First-principles data

- TiFe4Ir (F-43m), -1.2% uniaxial strain along [001]: rVV10 strain-induced change in total energy 1.125 meV/atom, uniaxial stress (tension positive) -2.420 GPa
- stannous selenide (Pm-3m), lattice fixed to that of SnTe: r2SCAN calculated band gap Eg 0.0 eV [experimental value: unstrained SnSe (orthorhombic layered, Pnma): band gap = 0.98 eV (80 K, optical absorption)]
- wurtzite mercury(II) telluride: r2SCAN modulus of rigidity (Hill average) 13.25 GPa, Young's modulus (Voigt–Reuss–Hill average) 35.76 GPa, C11 58.32 GPa, C12 33.87 GPa, C13 25.47 GPa, C33 70.91 GPa [experimental value: HgTe (F-43m): shear modulus = 14.7 GPa, Young's modulus = 39.4 GPa (290 K, Hill average from single-crystal stiffnesses)]
- Sc4BiS3 (I4/mmm), +2% uniaxial strain parallel to [110]: r2SCAN electronic DOS in a window of about ±0.2 eV centered on the Fermi energy 0.480 states/eV per atom, strain-induced change in total energy 2.440 meV/atom, uniaxial stress (tension positive) 1.994 GPa